Computed values

| Compound | Symmetry | System | Functional | Result | experiment |
|---|---|---|---|---|---|
| monoclinic SrAl2Si2O8 (strontium aluminosilicate) | #15 | - | r2SCAN shifted to the HSE06 gap | refractive index at long wavelengths 1.56; electronic permittivity 2.44; refractive index at 589 nm 1.57; birefringence at long wavelengths 0.016; birefringence at 589 nm 0.016; Abbe number 75 | refractive index 1.5741 (at 589 nm, least principal value, immersion) |
| TiCoNiCu | F-43m | - | r²SCAN | mean spins within spheres (Co) 1.31 μB | - |
| tetragonal SrYNiO4 | #107 | - | r2SCAN+U | plasma frequency 2.05 eV; rms Fermi velocity 3.96 ×10⁵ m/s; resistivity times mean free path 48.6 ×10⁻¹⁶ Ω m²; lowest plasma frequency 0.82 eV; highest plasma frequency 2.45 eV; resistivity times mean free path along best axis 34.6 ×10⁻¹⁶ Ω m² | - |
| tetragonal Pd6Au2Ga | #136 | - | r²SCAN | unscreened plasma energy of free electrons 4.46 eV; least unscreened plasma energy over polarisations 3.81 eV; plasmonic quality −ε1/ε2 at 633 nm 0.42; sunlight absorbed by an opaque piece 35 %; daylight through a 10 nm film 27 %; width of hyperbolic range 0.00 eV | - |
| monoclinic bismuth scandate | - | - | r2SCAN shifted to the HSE06 gap | onset of direct absorption at 1 per μm 4.07 eV; calculated onset above band gap 0.18 eV; onset of direct absorption at 10 per μm 4.62 eV; direct absorption at 589 nm 0.00 per μm; efficiency of an ideal solar cell 0.5 μm thick by direct absorption 0.0 % | - |
| rhombohedral AlSe (aluminum monoselenide) | #160 | - | r2SCAN with spin–orbit coupling | valence spin splitting 0.00 meV; conduction spin splitting 0.00 meV | - |
| La3Y | I4/mmm | - | r²SCAN | absorption of a small sphere in water (400 to 700 nm) 15 μm²/μm³; absorption of a small sphere in water (700 to 1350 nm) 3.7 μm²/μm³ | - |
| Hf2Ta2AlC3 | P63/mmc | - | r²SCAN | field gradient Vzz (Hf) 1.74 ×10²¹ V/m²; field gradient's asymmetry (Hf) 0.00; quadrupole coupling size (Hf) 142 MHz; highest NQR line (Hf) 30.4 MHz; field gradient Vzz (Ta) 8.53 ×10²¹ V/m²; field gradient's asymmetry (Ta) 0.00 | - |
| triclinic Tl3WI2Cl6 | #2 | - | r2SCAN+U+rVV10 | formation energy -0.88 eV per atom | - |
| orthorhombic La2Mg4NiRu | #38 | - | r²SCAN | elastic constant (C44) 6.1 GPa; elastic constant (C55) 32.9 GPa; elastic constant (C66) 52.1 GPa | - |
| orthorhombic GdCrS3 | #62 | - | r²SCAN | nearest neighbours (Cr–S) 2.36 Å; nearest neighbours (Gd–S) 2.88 Å | - |
| orthorhombic Sc2SeS2 | #71 | - | r²SCAN | bulk over shear modulus 1.60; longitudinal sound speed 5.73 km/s; transverse sound speed 3.34 km/s; mean sound speed 3.71 km/s; Debye temperature 389 K; minimum lattice thermal conductivity 0.86 W/(m K) | - |
| orthorhombic Mg5Rh6Sn | #65 | - | r²SCAN | resistivity times mean free path along worst axis 12.5 ×10⁻¹⁶ Ω m² | - |
| trigonal Mn4Nb2O9 | #165 | - | r2SCAN+U | hole mass (in the ab plane) 5.5 m_e; hole mass (along c) 47 m_e | - |
| NdOs4Sb12 | Im-3 | - | r²SCAN | states at the Fermi level per eV per atom of its element (Nd 5d) 0.16; states at the Fermi level per eV per atom of its element (Os 5d) 0.90; states at the Fermi level per eV per atom of its element (Sb 5s) 0.012; states at the Fermi level per eV per atom of its element (Sb 5p) 0.47 | - |
| monoclinic Cu2FeF6 | #14 | - | r2SCAN+U | formation energy -2.06 eV per atom | - |
| La2Pd2Cu15 | R-3m | - | r²SCAN | quadrupole coupling size (Pd) 131 MHz; highest NQR line (Pd) 39.2 MHz | - |
| C10H17N7O2 | P-1 | - | r2SCAN+rVV10 | formation energy -0.09 eV per atom | - |
| monoclinic La3RhPt | #11 | - | r²SCAN | bulk modulus 57 GPa | - |
| La2NiRh2 | Cmce | - | r²SCAN | nearest neighbours (Ni–Rh) 2.55 Å; nearest neighbours (La–Rh) 2.94 Å | - |
| hexagonal La9Sb16Br3 | #176 | 121Sb Mössbauer spectrum | r2SCAN+rVV10 | mean isomer shift against InSb -0.65 mm/s | - |
| Tl2SeBr6 | I4/m | - | r2SCAN+rVV10 | electrons per atom (filled shells, Tl 6s) 2.0; band centre from the valence band top (filled shells, Tl 6s) -3.29 eV; electrons per atom (filled shells, Tl 6p) 0.8; electrons per atom (filled shells, Se 4p) 3.2; electrons per atom (filled shells, Br 4p) 5.2; band centre from the valence band top (filled shells, Br 4p) -1.51 eV | - |
| orthorhombic Ca2Sb2O7 (calcium pyroantimonate) | #74 | - | GW (G0W0@r2SCAN) | calculated band gap 4.56 eV | optical gap 4.5 eV (from a Tauc plot, at an unstated temperature, by diffuse reflectance, on a powder) |
| cubic Ag3VS4 | #215 | - | r2SCAN+rVV10 | nearest neighbours (V–S) 2.24 Å; nearest neighbours (Ag–S) 2.47 Å | - |